DFT-PBEsol gives AgLa5S8 [I-4, no. 82] a volume of 22.5 Å³ per atom.

r2SCAN+rVV10 gives Ge2SeTe [Pmn21] (-1.2% biaxial strain in the (010) plane) a volume of 25.7 Å³ per atom.

DFT (r2SCAN) gives ordered ZnS0.5Se0.5 [Cm, no. 8] (ordered Cm structure with 61% unlike-atom pairs) a volume of 21.1 Å³ per atom.

DFT (r2SCAN) gives LaKO2 [P63/mmc, no. 194] (P = 10 GPa) a volume of 16.6 Å³ per atom. Experimentally, LaKO2 (R-3m) at ambient pressure has a volume of 18.49 Å³/atom (diffraction).